Task: estimate the PBE result for La$_{3}$Cd$_{2}$I (space group P4/mmm, No. 123).
Answer: volume 31.1 Å³/atom

Q: What does r²SCAN give for Cs$_{2}$LuRe(CN)$_{6}$ (space group Fm$\bar{3}$m, No. 225)?
A: The volume is 20.5 Å³/atom.

Q: What does r²SCAN give for Ba3TaBi2As3 (space group P63/mcm)?
A: The volume is 33.1 Å³/atom.

Task: estimate the r²SCAN+rVV10 result for RbRhTe$_{3}$ (space group P6$_{3}$/mmc, No. 194).
Answer: volume 31.0 Å³/atom

Experimentally, LiInS2 (Pna21) has a volume of 22.43 Å³/atom (diffraction).
Task: estimate the HSE06 result for chalcopyrite LiInS$_{2}$.
Answer: volume 22.8 Å³/atom

Q: What does r²SCAN+U give for Rb$_{2}$BaNi$_{2}$O$_{5}$ (space group Cmcm, No. 63)?
A: The volume is 18.1 Å³/atom.

Task: estimate the r²SCAN result for Li2BaMg(PO4)2 (space group P-3).
Answer: volume 11.1 Å³/atom

Measurements on CsLuCdTe3 (Cmcm) find a volume of 36.40 Å³/atom (293 K, diffraction).
Q: What does PBE give for CsLuCdTe$_{3}$ (space group Cmcm, No. 63)?
A: The volume is 38.4 Å³/atom.

Task: estimate the r²SCAN+D4 result for Li$_{7}$Bi$_{2}$S$_{3}$Br$_{7}$ (space group P3m1, No. 156).
Answer: volume 24.8 Å³/atom

Q: What does PBE give for Ba2SiS4 (space group P21/m)?
A: The volume is 29.1 Å³/atom.

Measurements on Pd3Tl (I4/mmm) find a volume of 16.11 Å³/atom (diffraction).
Q: What does r²SCAN give for Pd$_{3}$Tl (space group Pm$\bar{3}$m, No. 221)?
A: The volume is 16.6 Å³/atom.

Task: estimate the r²SCAN+rVV10 result for CdAl$_{2}$SiAs$_{4}$ (space group I$\bar{4}$2m, No. 121).
Answer: volume 23.1 Å³/atom

Task: estimate the r²SCAN+rVV10 result for ThI2Br2 (space group I-4).
Answer: volume 35.6 Å³/atom

Q: What does r²SCAN+rVV10 give for La2O2(CO3) (space group C2)?
A: The volume is 14.1 Å³/atom.

Q: What does PBE give for Fe5Ga3O12 (space group P1)?
A: The volume is 10.2 Å³/atom.

Task: estimate the r²SCAN result for B$_{3}$O$_{4}$F (space group P2$_{1}$/c, No. 14).
Answer: volume 12.4 Å³/atom

Measurements on La2ZrS5 (Pnma) find a volume of 21.71 Å³/atom (100 K, diffraction).
Task: estimate the r²SCAN result for La$_{2}$ZrS$_{5}$ (space group Pbam, No. 55).
Answer: volume 23.0 Å³/atom

Task: estimate the r²SCAN result for AgTi$_{3}$S$_{6}$ (space group P$\bar{3}$1c, No. 163).
Answer: volume 19.6 Å³/atom

Task: estimate the r²SCAN+rVV10 result for Cs$_{2}$KAu$_{3}$Sb$_{2}$ (space group R$\bar{3}$m, No. 166).
Answer: volume 34.9 Å³/atom

Task: estimate the r²SCAN+rVV10 result for Tl$_{2}$AuBr$_{3}$ (space group R$\bar{3}$, No. 148).
Answer: volume 29.0 Å³/atom

Task: estimate the r²SCAN result for KBaW$_{2}$O$_{6}$ (space group P4/mmm, No. 123).
Answer: volume 12.7 Å³/atom

Q: What does PBE give for Y$_{2}$RhSi$_{3}$ (space group P6/mmm, No. 191)?
A: The volume is 19.2 Å³/atom.

When BaB2Se6 (Cmce) is measured, the volume is 24.85 Å³/atom (diffraction).
Q: What does HSEsol give for BaB2Se6 (space group Cmce)?
A: The volume is 24.6 Å³/atom.

Task: estimate the r²SCAN result for YZrO$_{2}$N (space group C2/c, No. 15).
Answer: volume 13.9 Å³/atom

Task: estimate the r²SCAN+rVV10 result for CoPdCl4 (space group P2/m).
Answer: volume 21.8 Å³/atom

Task: estimate the r²SCAN result for Ag6V2O7 (space group P1).
Answer: volume 14.5 Å³/atom

When SrCaGe (Pnma) is measured, the volume is 30.77 Å³/atom (diffraction).
Q: What does r²SCAN give for SrCaGe (space group Pnma, No. 62)?
A: The volume is 30.5 Å³/atom.

Task: estimate the r²SCAN+rVV10 result for Pa$_{3}$TiSb$_{5}$ (space group P6$_{3}$/mcm, No. 193).
Answer: volume 24.9 Å³/atom

Q: What does r²SCAN give for Cs$_{3}$InCl$_{6}$ (space group Fm$\bar{3}$m, No. 225)?
A: The volume is 37.9 Å³/atom.

Task: estimate the r²SCAN+U result for VOBr$_{2}$ (space group Ama2, No. 40).
Answer: volume 22.5 Å³/atom

Q: What does r²SCAN give for Mn$_{4}$Fe$_{2}$Zn (space group I4/mmm, No. 139)?
A: The volume is 13.4 Å³/atom.

Q: What does r²SCAN+rVV10 give for BaP3 (space group C2/m)?
A: The volume is 26.1 Å³/atom.